First-principles data

r2SCAN run on Ag2PbBr4 [No. 12], ε_biax = +1.5% in the (010) plane (remark: doubtful: it relaxed to a cell whose proportions differ from the given one's by over 8%) finished: frequency of the lowest Γ-point optical mode (negative values denote imaginary frequencies) = 13.52 cm^-1
MACE-MPA-0 (machine-learned potential) run on TiTaCr4 [No. 216] finished: frequency of the lowest Γ-point optical mode (negative values denote imaginary frequencies) = 120.7 cm^-1
r2SCAN run on n = 2 Ruddlesden–Popper Sr3Ti2O7, +1.6% biaxial strain in (001), no Poisson relaxation finished: frequency of the lowest Γ-point optical mode (negative values denote imaginary frequencies) = -106.7 cm^-1, mean electronic dielectric constant ε∞ = 4.893, directionally averaged long-wavelength refractive index = 2.212, optical birefringence (extraordinary minus ordinary) = -0.038 [experimental value: unstrained Sr3Ti2O7 (I4/mmm): electronic permittivity = 4.7 (powder, infrared reflectivity fit)]
PBEsol run on MoGe2 [No. 180] finished: frequency of the lowest Γ-point optical mode (negative values denote imaginary frequencies) = 122.9 cm^-1
r2SCAN run on BeInAlTeSe3 [No. 1] finished: frequency of the lowest Γ-point optical mode (negative values denote imaginary frequencies) = 69.66 cm^-1, mean electronic dielectric constant ε∞ = 6.537, directionally averaged long-wavelength refractive index = 2.557
PBEsol run on CoCu5 [No. 65] finished: frequency of the lowest Γ-point optical mode (negative values denote imaginary frequencies) = 160.8 cm^-1
PET-OMat-S (machine-learned potential) run on TiNb4 [C2/m] finished: frequency of the lowest Γ-point optical mode (negative values denote imaginary frequencies) = 93.97 cm^-1
PET-OMat-S (machine-learned potential) run on CaYZn2Ge2 [P-3m1] finished: frequency of the lowest Γ-point optical mode (negative values denote imaginary frequencies) = 57.49 cm^-1